Simulation summary

Formula & Symmetry & System & Theory & Average volume per atom [A^3/atom] & lab value \\
\hline
Au2IK3 & P4/mmm & - & PBEsol & 32.2 & - \\
Zr3Nb2MoN6 & P3m1 & - & r2SCAN & 11.2 & - \\
AgMgO4V & I-4 & - & PBEsol & 15.1 & - \\
F6MoNi & R-3 & - & r²SCAN+rVV10 & 12.1 & - \\
Cd4MgSe5TeZn & Cm & (001) biaxial strain, ε = -1% & PET-OMat-S (machine-learned potential) & 29.1 & - \\
Al2GaIn3Sb6 & C2/m & - & BLYP & 29.0 & - \\
HgO & R3m & - & PET-OMAD-S (machine-learned potential) & 16.7 & HgO (Imm2): volume = 16.13 Å³/atom (diffraction) \\
elpasolite AgBiBr6Cs2 & - & 4 GPa & TM & 31.7 & - \\
Ga2HgSe2Te2 & C2 & - & r²SCAN+rVV10 & 28.7 & - \\
ordered MgTe0.2Se0.8 & Immm & - & PBEsol & 21.3 & - \\
Al2Pd & P-62m & - & LDA & 14.6 & - \\
Ba2AuSb & P4/mmm & - & r2SCAN & 35.4 & - \\
NbSi2Ti2 & P4/mbm & - & rev-vdW-DF2 & 15.3 & - \\
MoN & P63/mmc & (10-10) biaxial strain, ε = +2.4% & rMS-RPBEl & 10.4 & unstrained MoN (P63mc): volume = 10.01 Å³/atom (diffraction) \\
Sr2TiNbO6 & I4/m & - & r2SCAN & 12.5 & - \\
hexagonal Si2Ta & - & 10 GPa & r2SCAN & 13.8 & Si2Ta (P6422) at ambient pressure: volume = 14.47 Å³/atom (diffraction) \\
ordered Hf0.5Zr0.5Se0.75S0.5Te0.75 & Pm & - & r²SCAN+D3(BJ)-ATM & 27.5 & - \\
AlCu & Pnma & - & LDA & 13.4 & AlCu (C2/m): volume = 14.03 Å³/atom (diffraction) \\
Cu5Pd & P-62m & - & HSE06 & 12.6 & - \\
CdPb2SSe2 & P-3m1 & - & PET-OMat-S (machine-learned potential) & 26.8 & - \\
ordered SrAgP0.5As0.5 & P-6m2 & 3 GPa & PET-MAD-S 1.6+D3(BJ) (machine-learned potential) & 22.4 & - \\
LaNbO4 & I41/a & - & r2SCAN & 14.2 & LaNbO4 (C2/c): volume = 13.95 Å³/atom (diffraction) \\
GaGeSb & R-3m & - & LDA & 25.9 & - \\
KLaRbTe4Y & P2/m & (001) biaxial strain, ε = +1.6% & r²SCAN+SOC & 39.4 & - \\